compound	symmetry	case	functional	result	experiment
Heusler Ru2TiSn	Fm-3m	-	HSE06	mean atomic volume 15 Å³/atom	-
LuMnO3	P63cm, #185	-	r²SCAN	mean atomic volume 12 Å³/atom	volume = 12.04 Å³/atom (diffraction)
tetragonal TlInSe2	I4/mcm	-	r²SCANh	lattice parameter a 8.170 Å; lattice parameter c 6.892 Å	a = 8.075, c = 6.847 Å (diffraction)
Heusler Ru2MnGa	-	-	GGA-PBEsol	enthalpy of formation -0.2 eV/atom	-
stannite-type Cu2ZnSnSe4	-	-	r²SCAN	mean atomic volume 23 Å³/atom	volume = 22.93 Å³/atom (diffraction)
galena (PbS)	Fm-3m	-	r²SCAN+D3	optical permittivity ε_opt 14.4	electronic permittivity = 17.2 (cubic)
Ba2YCu3O7	Pmmm, #47	-	HSEsol	Debye characteristic temperature 459 K	Debye temperature = 440 K (specific heat)
ZrSiS	P4/nmm, #129	-	PBE+D3	elastic stiffness coefficient c33 228 GPa; elastic stiffness coefficient c44 91.7 GPa; elastic stiffness coefficient c66 141 GPa	-
C15 TaV2	Fd-3m, #227	-	SCAN	mean atomic volume 15 Å³/atom	volume = 15.29 Å³/atom (diffraction)
alpha-CoI2	P-3m1, #164	cell and atomic positions from r²SCAN+U+rVV10	PBEsol with its own U and V	spin moment per Co atom 2.64 Bohr magnetons	-
siderite (FeCO3)	-	-	LDA, under hydrostatic pressure	bulk elastic modulus 131 GPa	bulk modulus = 123.7 GPa (siderite, isotropic polycrystal average)
ZnSb2O6	P42/mnm, #136	-	GGA-PBEsol	mean atomic volume 11 Å³/atom	volume = 11.19 Å³/atom (diffraction)